Computed values

Q: What does spline MEAM (force field) give for Ta (tantalum) (space group Fm-3m, #225)?
A: The volume is 19 Å³/atom.
Measurements on Ta (P-421m) find a volume of 18.44 Å³/atom (295 K, diffraction).

Task: estimate the MACE-MPA-0 (machine-learned potential) result for HfSiO4 (hafnium silicate) (space group R-3m, #166).
Answer: volume 9 Å³/atom
In experiments on HfSiO4 (I41/amd), the volume is 10.73 Å³/atom (diffraction).

Task: estimate the LDA result for Ge2SbGaTe5 (space group P3m1, #156) (under biaxial strain of -1.6% in the (0001) plane).
Answer: volume 26 Å³/atom

Task: estimate the PBEsol result for Ni3Pt (space group R-3m, #166).
Answer: volume 12 Å³/atom

Task: estimate the SevenNet-0 (machine-learned potential) result for Na2MnZnP2 (space group P-4m2, #115).
Answer: volume 19 Å³/atom

Task: estimate the vdW-DF-cx result for Cd2PbP2 (space group P-4m2, #115).
Answer: volume 23 Å³/atom

Task: estimate the PET-OMat-S (machine-learned potential) result for Pb2CuWO6 (space group I4/m, #87).
Answer: volume 13 Å³/atom

Task: estimate the LDA result for MoSSe (space group P63mc, #186) (under biaxial strain of +1.5% in the (0001) plane).
Answer: volume 18 Å³/atom

Q: What does PBEsol give for Sc4InN5 (space group I4/m)?
A: The volume is 11 Å³/atom.

Task: estimate the SevenNet-l3i5 (machine-learned potential) result for WCoPtNi (space group Pmmm, #47).
Answer: volume 13 Å³/atom

Q: What does AM05 give for Mg2Zn3O5 (space group Imm2)?
A: The volume is 12 Å³/atom.

Task: estimate the PBEsol result for hexagonal barium titanate.
Answer: volume 13 Å³/atom
When it is measured, the volume is 13.21 Å³/atom (296 K, diffraction).